First-principles data

When a (110)-oriented slab of Zr8Sn (film thickness ~14 Å, {100}-oriented with respect to the parent cubic axes, Ti in place of the outermost Zr) is calculated with r2SCAN meta-GGA, the net magnetic moment μ is 0.6 μB/atom.
We ran DFT (PBEsol) on orthorhombic Hf4InC2Te (space group No. 38) and found that its cell volume per atom is 17 Å^3/atom.
When tetragonal TiNbWAl5 (space group No. 123) is calculated with HSE06 hybrid DFT, the electronic density of states near the Fermi level (within about 0.4 eV) is 0.387 states/eV per atom.
We ran HSE06+D3(BJ) on a sheet of NbReS4 (space group P-1) (1 layer) (remark: doubtful) and found that its calculated direct band gap is 0.800 eV. In experiments on NbReS4 (alloy, P-6m2), the optical gap is 1.03 eV (1 layer, FTIR absorption onset).
We ran HSE06 hybrid DFT on S substituting for As (site 2 of 2) in In4P2AsSb (space group Cm) (1 in 4) and found that its calculated HOMO-LUMO gap is 0.000 eV.
When a (110)-oriented surface of tetragonal TiRu3RhAl3 (space group No. 99) (4.2 Å thick film) is calculated with r2SCAN meta-GGA, the work function φ is 4.7 eV.
When orthorhombic MoSTe (space group No. 59) is calculated with HSE06+D3, the cell volume per atom is 21 Å^3/atom.
We ran rev-vdW-DF2+SOC on a (001)-oriented slab of VCuAl (around 8 Å in thickness) and found that its calculated band-gap energy is 0.0 eV.
We ran r2SCAN meta-GGA on the (100) surface of InAl4As3Sb2 (space group C2) (14.1 Å film) and found that its surface energy per unit area is 1.2 J m-2.
We ran HSE06 hybrid DFT on a neutral Tl-on-Al antisite defect (Tl(Al)) in cubic NaTl2AlF6 (space group No. 225) (periodic cell with 40 atoms) and found that its average outward displacement of the defect's nearest neighbors is 0.294 Å and its maximum host-atom displacement is 0.294 Å.
We ran r2SCAN meta-GGA on substitutional Ga on the B site (Ga(B)) in rhombohedral MoB3 (space group No. 166) (1 out of 24) and found that its electronic density of states near the Fermi level (within about 0.4 eV) is 0.132 states/eV per atom.
When a neutral Na self-interstitial (Na(i)) in tetragonal CsRbNa2Se2 (space group No. 99) (periodic cell with 24 atoms) is calculated with r2SCAN meta-GGA, the calculated widest DOS gap near the Fermi level EF is 2.418 eV and the calculated HOMO-LUMO gap is 0.000 eV.